Computed values

compound, space group, case, theory, remark, result, experimental value
SiGa, I-4m2, -, DFT-LDA, -, volume per atom 16.1 Å³/atom, -
ScBi2FeO6, R3, +2% biaxial strain in the (0001) plane, PBEsol+U, -, volume per atom 13.2 Å³/atom, -
Sn6CuNi5, P-3m1, -, DFT (PBE), -, average DOS within approximately ±0.4 eV of the Fermi level 0.506 states/eV per atom, -
Fe3TeO6, R3, -, DFT (PBEsol), -, E_f -1.13 eV/atom, -
GaS, -, "2D sheet, +3% uniaxial strain in its plane, at right angles to a shortest lattice vector", PBE0@PBE, -, electron affinity 3.47 eV, -
Tl3SbS3, R3m, +1.5% uniaxial strain along [11-20], DFT (PBEsol), without LO-TO splitting, maximum zone-center phonon frequency (no LO-TO splitting) 304 1/cm, "unstrained Tl3SbS3 (R3m): highest zone-centre phonon = 326 cm⁻¹ (powder, 77 K, infrared absorption)"
In3PAsSb, P3m1, -, DFT (PBEsol), doubtful, "elastic constant C44 21.81 GPa; ν (Hill average) 0.321; hardness (Vickers, empirical estimate) 3.236 GPa; longitudinal wave velocity of the polycrystalline aggregate 3.877 km s⁻¹; transverse sound velocity v_t of the polycrystalline aggregate 1.992 km s⁻¹; elastic Debye temperature θ_D 215.4 K", -
Cu4OCl2, I4/mmm, at 9 GPa, GFN1-xTB (tight binding), doubtful: it relaxed to a cell whose proportions differ from the given one's by over 8%, computed E_g 0.52 eV, -
AlIn4As5, R3m, +4.5% shear strain between [0001] and [1-100], r2SCAN meta-GGA, -, average nearest-neighbour interatomic distance 2.577 Å; smallest first-neighbour distance of arsenic 2.451 Å; maximum first-shell As–neighbour separation r_max 2.658 Å, -
Li2Si2O5, Ccc2, +1% biaxial strain in the (001) plane, DFT (PBEsol), -, volume per atom 11.6 Å³/atom, "unstrained Li2Si2O5 (Ccc2): volume = 11.23 Å³/atom (293 K, diffraction)"
GaSb, -, -2.4% uniaxial strain along [001], HSE06@PBE, -, computed E_g 0.90 eV, "unstrained GaSb (sphalerite, F-43m): band gap = 0.72 eV"
rhombohedral Sb, -, -, revPBE, doubtful, average DOS within approximately ±0.2 eV of the Fermi level 0.064 states/eV per atom, -
rock-salt CdS, -, -, r2SCAN meta-GGA, -, volume per atom 20.4 Å³/atom, CdS (F-43m): volume = 24.81 Å³/atom (diffraction)
AlB2-type MgB2, -, +3% uniaxial strain along [1-100], DFT (PBE), -, lowest zone-center optical phonon frequency (negative if imaginary) 315.9 1/cm, -
ZrPtSi, P4222, "+1% uniaxial strain along [100], other dimensions held", PET-OMAD-S (machine-learned potential), -, "strain energy E_s 0.946 meV per atom; σ (uniaxial, tension positive) 1.632 GPa", -
MnLi6Cl8, Fm-3m, -, PBE+U, -, net magnetization 0.33 μB/atom, -
Sn3SiO8, C2/m, -, GW (G0W0 from PBE), -, computed E_g 3.10 eV, -
Sn4Pt, Ccce, +1% biaxial strain in the (001) plane, revPBE, -, volume per atom 25.9 Å³/atom, unstrained Sn4Pt (Ccce): volume = 23.39 Å³/atom (diffraction)
SnGeSb2Te5, P1, P1 order with 56% unlike pairs, DFT (PBE), doubtful: it includes the strain energy of another functional's geometry, total-energy difference E − E(ordered Cm) -1.926 meV per atom, -
Mn4O3S3, R32, +3% biaxial strain in the (0001) plane, DFT (PBE), -, maximum atom-resolved spin moment 4.025 Bohr magnetons; mean in-plane stress σ_∥ (positive = tensile) 4.234 GPa, -
TiZrSeS3O2, -, "2D sheet, +1% biaxial strain in its plane", HSE06 hybrid DFT, doubtful, electron affinity 4.19 eV, -
Cu2NiCo, P4mm, -2.4% biaxial strain in the (001) plane, DFT (PBEsol), -, net magnetization 0.48 μB/atom, -
AlCuCo, F-43m, -, DFT (PBEsol), -, average DOS within approximately ±0.2 eV of the Fermi level 0.846 states/eV per atom; average electron speed at the Fermi level 3.026 10⁵ m/s; G_H 11.57 GPa; VRH Young's modulus 33.80 GPa; elastic constant C11 154.1 GPa; elastic constant C12 135.9 GPa, -
AlEu3P3, Cmce, -, PBE+U, -, net magnetization 3.00 μB/atom, -